Calculated properties

Calculations on ordered Hf0.25Zr0.25Ti0.5O2 (Cm, No. 8) with MACE-MPA-0+D3(BJ) (machine-learned potential) yield a formation energy per atom of -3.40 eV per atom.
Calculations on ordered Hg0.5Cd0.5S(10-10) (P6_3mc, No. 186) (3.6 Å film) with DFT-PBEsol yield a valence band maximum below the vacuum level of 5.56 eV.
Calculations on a neutral aluminum-on-gallium antisite (AlGa) in GaAl3N3P (P3m1, No. 156) (32-atom cell, from the pure elements) with DFT-r2SCAN (remark: doubtful: it includes the strain energy of another functional's geometry) yield an energy of formation of -1.83 eV.
Calculations on a (001) slab of galena (lead monosulfide) (Fm-3m, No. 225) (11.8 Å film) with revPBE yield a valence band maximum below the vacuum level of 4.25 eV. As measured, PbS (Fm-3m) has an ionisation energy of 5 eV (photoemission threshold).
Calculations on ZrTi2N3 (Immm, No. 71) with DFT-r2SCAN (remark: doubtful: it includes the strain energy of another functional's geometry) yield a formation energy per atom of -1.92 eV per atom.
With GLLB-SC, we obtain for a 2D sheet of Sb2SeTe2 (R3m, No. 160) (2 layers) a calculated energy gap of 0.68 eV. In experiments on bulk Sb2SeTe2 (alloy, R-3m), the band gap is 0.38 eV (4.2 K, infrared transmission).
With RPBE, we obtain for a neutral chlorine monovacancy (VCl) in ordered KCl0.5Br0.5 (R-3m, No. 166) (28-atom cell) a total spin moment per cell of 0.983 μB and a maximum spin magnetic moment on a single atom of 0.134 μB.
Calculations on Cr2MoB12 (Immm) with rSCAN yield a density of states N(E) averaged over approximately EF ± 0.4 eV of 0.119 states/eV per atom.
With DFT-PBEsol, we obtain for InCu7O4 (C2/m, No. 12) a unit-cell parameter a of 6.275 Å, a lattice constant b of 5.902 Å and a c-axis length of 9.159 Å.
Calculations on a thin (100)-oriented layer of TaW (about 11 Å thick) with DFT-r2SCAN yield a density of states N(E) averaged over approximately EF ± 0.2 eV of 0.882 states/eV per atom.
Calculations on TiNiSi2 (Pmn2_1, No. 31) with LDA (VWN) yield a density of states N(E) averaged over approximately EF ± 0.4 eV of 0.414 states/eV per atom.
With DFT-PBEsol, we obtain for indium-site hafnium (HfIn) (site 1 of 2) in ordered In0.5Ga0.5P (Cm, No. 8) (16.7% Hf) (remark: doubtful) a calculated widest gap in the density of states around EF of 0.921 eV. In the lab, undoped In0.5Ga0.5P (phase not stated) shows a band gap of 1.8 eV.
Calculations on zirconium diarsenide(010) (Pnma, No. 62) (3.6 Å film) with PET-MAD-S 1.6 (machine-learned potential) yield an E_surf of 0.90 J m⁻².
Calculations on InBNSb (P3m1) with rev-vdW-DF2 yield a formation energy per atom of 0.14 eV per atom.
Calculations on tin-site antimony (SbSn) in HfSnSe4 (P-3m1, No. 164) (1 in 4) with SevenNet-l3i5+D3(BJ) (machine-learned potential) yield a substitutional energy of 0.65 eV.
Calculations on TaWMoN3 (P3m1, No. 156) with DFT-PBE yield a density of states N(E) averaged over approximately EF ± 0.4 eV of 0.471 states/eV per atom.
With MACE-MPA-0+D3(BJ) (machine-learned potential), we obtain for a neutral tungsten-on-molybdenum antisite (WMo) in ordered W0.5Mo0.5S2 (P-6m2, No. 187) (24-atom cell, from the pure elements) an energy of formation of 0.10 eV.
With DFT-HSE06, we obtain for lanthanum copper oxyselenide(100) (P4/nmm, No. 129) (8.0 Å film) a calculated energy gap of 2.35 eV. In the lab, bulk LaCuOSe (P4/nmm) shows a band gap of 2.8 eV (powder, diffuse reflectance absorption edge).
Calculations on As substituting for S in CaS (R-3m) (under +1.2% of biaxial strain in the (111) plane, 1 in 16) with DFT-PBE yield a unit-cell parameter a of 4.086 Å, a c-axis length of 9.841 Å, an average nearest-neighbor distance at the 6-coordinate dopant site of 2.938 Å and a relative change in volume per atom of 0.146 %.
Calculations on Pt2SSe3 (P2/m) with PBE+D3(BJ) yield a cell volume per atom of 19.2 Å³/atom.
Calculations on diamond cubic elemental silicon(001) (5.4 Å film, hydrogen-capped) with HSE06@PBE yield a calculated energy gap of 2.73 eV. Experimentally, bulk Si (Fd-3m) has a band gap of 1.1 eV (bulk).
Calculations on LuOBiS2 (P4/nmm, No. 129) with SevenNet-l3i5+D3(BJ) (machine-learned potential) yield a cell volume per atom of 20.6 Å³/atom.
With DFT-PBEsol, we obtain for a neutral magnesium monovacancy (VMg) (site 2 of 3) in ordered Mg0.5Zn0.5O (P3m1, No. 156) (36-atom cell) (remark: doubtful: the moment doesn't fit the electron count, so bands are partly filled on this k-mesh) a calculated widest gap in the density of states around EF of 1.628 eV and a calculated electronic gap between occupied and empty levels of 0.000 eV. Experimentally, Mg0.5Zn0.5O (alloy) has a band gap of 4.5 eV (film).
Calculations on wurtz-stannite Li2CdSnS4 with HSEsol yield a calculated energy gap of 3.01 eV. Experimentally, Li2CdSnS4 (Pmn21) has a band gap of 3.26 eV (powder, diffuse reflectance).
With DFT-PBE, we obtain for ordered CdSe0.25S0.75 (P-43m, No. 215) a mass per unit volume of 4.806 g cm⁻³, an avg. NN distance rNN of 2.588 Å, a unit-cell parameter a of 5.999 Å, a mean bond length at the S site for 4-fold coordination of 2.578 Å and a mean bond length at the Se site for 4-fold coordination of 2.659 Å.
Calculations on rhombohedral tetraaluminium tricarbide(11-20) (5.0 Å film) with HSE06+D3(BJ) yield a calculated direct band gap of 1.072 eV.
With rev-vdW-DF2, we obtain for a 2D sheet of SnSSe (P6_3mc, No. 186) (1 layer) a cleavage energy Ecl of 0.29 J m⁻².
With PET-OMAD-S (machine-learned potential), we obtain for SnPbGeSi (Pmm2) a cell volume per atom of 28.9 Å³/atom.
Calculations on barium monosilicide(100) (Cmcm, No. 63) (12.3 Å film) with DFT-r2SCAN yield a density of states N(E) averaged over approximately EF ± 0.2 eV of 0.561 states/eV per atom.
With DFT-PBEsol, we obtain for antimony-site bismuth (BiSb) in cuprostibite (dicopper antimonide) (1 in 8) a unit-cell parameter a of 3.970 Å, a c-axis length of 6.082 Å, an average nearest-neighbor distance at the 9-coordinate dopant site of 2.809 Å and a relative change in volume per atom of 1.142 %.
With DFT-PBE, we obtain for silicon-site germanium (GeSi) in TiMoSi (Ima2, No. 46) (1 in 8) a density of states N(E) averaged over approximately EF ± 0.4 eV of 0.784 states/eV per atom.
Calculations on phosphorus-site carbon (CP) in TiAgZn3P4 (P-43m, No. 215) (1 in 16) with DFT-r2SCAN yield a unit-cell parameter a of 5.578 Å, an average nearest-neighbor distance at the 5-coordinate dopant site of 2.097 Å and a relative change in volume per atom of -2.496 %.